Task: estimate the GGA-PBEsol result for monoclinic Mo2S3 (P2_1/m).
Answer: lattice constant b 3.158 Å, lattice constant c 8.534 Å and cell angle β 102.62 degrees

Task: estimate the r2SCAN+D3 result for orthorhombic GaGd4SbS9 (Aea2).
Answer: calculated band gap 2.47 eV
As measured, it has a band gap of 2.41 eV (orthorhombic).

Task: estimate the HSE06+D3 result for monoclinic TiBa2O4 (P2_1/c).
Answer: lattice constant a 6.069 Å, lattice constant b 7.587 Å, lattice constant c 11.711 Å and cell angle β 117.44 degrees

Task: estimate the optB86b-vdW result for SnF4 (I4/mmm).
Answer: lattice constant a 4.117 Å and lattice constant c 7.904 Å
Experiment gives SnF4 (I4/mmm) a = 4.048, c = 7.93 Å (SnF4 type).

Q: What does PBE0 give for rock-salt SrSe (Fm-3m)?
A: The highest phonon at Γ with LO-TO splitting is 202 cm⁻¹ and the LO phonon at Γ is 202 cm⁻¹.
Measurements on it find a zone-centre LO phonon of 201 cm⁻¹.

Q: What does PBE0 give for rock-salt EuS (Fm-3m)?
A: The calculated band gap is 1.42 eV.
Measurements on EuS (Fm-3m) find a band gap of 1.65 eV (rocksalt, 298 K).

Q: What does HISS give for NaCl-type NdN (on the r2SCAN structure) (remark: 4f levels left out)?
A: The calculated band gap is 1.03 eV.

Q: What does GGA-PBEsol give for monoclinic Zn2Te3O8 (C2/c)?
A: The electronic permittivity is 4.55.

Q: What does r2SCAN+U give for orthoferrite YbFeO3 (Pnma)?
A: The calculated least direct gap is 0.50 eV.
As measured, it has an optical gap of 2.1 eV (orthorhombic).

Task: estimate the BLYP result for orthorhombic ZnTm2BaO5 (Pnma).
Answer: electronic permittivity 4.37

Q: What does HSEsol give for monoclinic OsO4 (C2/c)?
A: The lattice constant a is 9.664 Å, the lattice constant b is 4.638 Å, the lattice constant c is 8.795 Å and the cell angle β is 116.40 degrees.

Task: estimate the HSE06+D3 result for tetragonal Ni2LuB2C (I4/mmm).
Answer: isotropic shear modulus 81.4 GPa, isotropic Young's modulus 217 GPa, isotropic Poisson's ratio 0.331, elastic constant C11 307 GPa, elastic constant C12 176 GPa and elastic constant C13 164 GPa
Experiment gives it a C11 of 293.9 GPa (77 K, ultrasonic phase method) and a C12 of 163.4 GPa (77 K, ultrasonic phase method).